DFT (PBEsol) gives Rb2CdF4 [I4/mmm, tetragonal] a bulk elastic modulus of 41 GPa.

DFT (r2SCAN) predicts that GeSi7 [Pmm2, orthorhombic] has a bulk elastic modulus of 94 GPa.

PET-OMAD-S (machine-learned potential) gives AuAgTe4 [P2/c] a bulk elastic modulus of 33 GPa. When AuAgTe4 (P2/c) is measured, the bulk modulus is 41.1 GPa (low-pressure monoclinic P2/c, single crystal, 300 K, high-pressure XRD).

DFT (PBEsol) predicts that Rb2NaHgF6 [Fm-3m, cubic] has a bulk elastic modulus of 38 GPa.